Simulation summary

Compound  Symmetry  Case  Functional  Calculated minimum direct band gap [eV]  experiment
Ba2GeBi2  C2/m, no. 12  (010)-oriented surface, 9.2 Å thick film  r2SCAN meta-GGA  0.225  -
InAl5As6  C2, no. 5  (100)-oriented surface, 18.3 Å thick film  HSEsol  1.582  -
AgP3O8  C2/m, no. 12  (110)-oriented surface, 4.1 Å thick film  HISS  6.059  -
CdInAsS  R3m, no. 160  (11-20)-oriented surface, 12.7 Å thick film  r2SCAN+SOC  1.301  -
lithium aluminum selenide  Pna2_1, no. 33  -  HSEsol  4.056  band gap 3.6 eV (powder, optical band gap)
anti-K2NiF4-type K4OBr2  -  -  vdW-DF2  0.692  -
SrPb4Se5  Immm, no. 71  (010)-oriented surface, 9.2 Å thick film  HSEsol  1.597  -
K2NiF4-type strontium orthotitanate  -  (001)-oriented surface, 18.8 Å thick film  TPSS  2.254  -
CsHgTlCl6  P312  (11-20) surface, 3.4 Å film  N12-SX  4.328  -
ordered Mg0.5Zn0.5O  P-4m2, no. 115  (100)-oriented surface, 4.9 Å thick film  r2SCAN+D3(BJ)-ATM  2.498  Mg0.5Zn0.5O (alloy, P63mc): band gap 4.5 eV (film)
Cd2HgSeTe2  Cm, no. 8  (010)-oriented surface, 4.5 Å thick film  DFT (PBEsol)  1.694  -
Al2SSe2  Imm2, no. 44  (110)-oriented surface, 10.8 Å thick film  HISS  3.702  -
Pb4SnS4Se  Cm, no. 8  (010)-oriented surface, 4.2 Å thick film  HSE03  2.126  -
Ag2AuGaF6  C2/m, no. 12  (010)-oriented surface, 4.3 Å thick film  HSE06 hybrid DFT  3.511  -
ZrPt4S5Se5  Cm, no. 8  2D form, 2-layer slab  r2SCAN+D3(BJ)-ATM  1.047  -
Rb2KAt3  P-3m1  (11-20) surface, 10.4 Å film  HSE06 hybrid DFT  3.655  -
ordered GaP0.4Sb0.6  R3m, no. 160  (11-20)-oriented surface, 4.1 Å thick film  HSE06 hybrid DFT  2.203  GaP0.4Sb0.6 (alloy, zinc blende, F-43m): band gap 1.04 eV (film, 300 K, spectroscopic ellipsometry)
Ba2MgO3  C2/c  -  DFT (PBEsol)  3.671  -
Mo2SeTe3  C2/m  sheet, 1 layer  HSE12  1.736  -
Ti3Pt2NiSi3  P3m1, no. 156  (11-20)-oriented surface, 8.1 Å thick film  r2SCAN+rVV10  0.179  -
In4AlP2Sb3  Imm2, no. 44  -  HISS+SOC  0.797  -
IrAsTe  P21/c  (001) surface, 12.4 Å film  HISS+SOC  1.030  -
ordered InAs0.5Sb0.5  Pmc2_1, no. 26  (110)-oriented surface, 15.4 Å thick film  HSEsol  0.856  InAs0.5Sb0.5 (alloy, zinc blende, F-43m): band gap 0.11 eV (film, 5 K, magneto-infrared transmission)
Cu2ZrS3  P21/m  -  rVV10  0.566  -
ordered Rb0.8K0.2F  I4/mmm, no. 139  -  HSE06 hybrid DFT  7.637  -
SnZnSSe  P3m1, no. 156  2D form, 2-layer slab  DFT-LDA  1.303  -
CaPb4S5  Immm  (001) surface, 10.4 Å film  HSEsol  1.251  -
InGa3Se3S  Pm  -  PBEsol+D3(BJ)  0.855  -
pyrite-type SnN2  -  -  HSE06 hybrid DFT  2.711  -
ordered Mg0.5Cd0.5S  Pna2_1, no. 33  (100)-oriented surface, 7.1 Å thick film  SCAN  2.850  -
In2Ga2SSe3  Pm, no. 6  2D form, number of layers: 1  DFT-LDA  1.643  -
BaCuAs  P2_13, no. 198  (001)-oriented surface, 16.5 Å thick film  DFT (PBEsol)  0.817  -